formula, symmetry, functional, formation energy [eV per atom], expt.
Cs2CuAuS2, "C2/m, monoclinic", r2SCAN+rVV10, -0.87, -
CeRu3Si2, "P6/mmm, hexagonal", DFT (PBE), -0.66, -
CsS2O6F, "P1, triclinic", hybrid DFT (HSE06), -1.58, -
Bi2O2Se, C2/m, r2SCAN+D4, -1.00, "Bi2O2Se (I4/mmm): formation enthalpy -437.7 kJ/mol, or -0.9072 eV/atom (298 K, temperature dependence of measured decomposition pressure)"
Fe3S4, "Fd-3m, cubic", DFT (PBE), -0.39, -
CaCoGe2O6, C2/c, r2SCAN+U, -2.16, -
CaTh3O6, R-3m, DFT (r2SCAN), -3.73, -
Ti2VH6, "I4/mmm, tetragonal", DFT (PBE), -0.40, -
Rb2SiAs2, "Ibam, orthorhombic", r2SCAN+rVV10, -0.58, -
TiTaO4, "Cmmm, orthorhombic", r2SCAN+U, -3.19, -
CrBe3, Pm-3m, DFT (r2SCAN), -0.07, -
PaPt2Ga, "Pnma, orthorhombic", DFT (r2SCAN), -0.95, -